Benchmark for β-As2Te3

Highest zone-center phonon (calculated without LO-TO splitting)
- calculated, PET-OMAD-S+D3(BJ) (machine-learned potential): 195.3 cm⁻¹
- calculated, BEEF-vdW: 192.6 cm⁻¹
- calculated, HSE06+D3: 226 cm⁻¹
- calculated, r2SCAN+D3(BJ): 207.2 cm⁻¹
- calculated, CHGNet 0.3.0+D3(BJ) (machine-learned potential): 193.4 cm⁻¹
- calculated, rVV10: 183.2 cm⁻¹
- calculated, r2SCAN+rVV10: 206 cm⁻¹
- calculated, DFT (LDA): 195.4 cm⁻¹
- measured: 198.3 cm⁻¹ (powder, 295 K, Raman scattering)

Bulk modulus
- calculated, r2SCAN+rVV10: 34 GPa
- calculated, r2SCAN+D4: 31 GPa
- measured: 37 GPa (295 K, synchrotron powder XRD in a diamond anvil cell)

Lattice constant a
- calculated, r2SCAN+rVV10: 4.051 Å
- calculated, HSE06+D3: 4.023 Å
- calculated, r2SCAN+D3(BJ): 4.045 Å
- measured: 4.047 Å (300 K, powder diffraction)

Lattice constant c
- calculated, r2SCAN+rVV10: 29.83 Å
- calculated, HSE06+D3: 29.33 Å
- calculated, r2SCAN+D3(BJ): 29.73 Å
- measured: 29.492 Å (300 K, powder diffraction)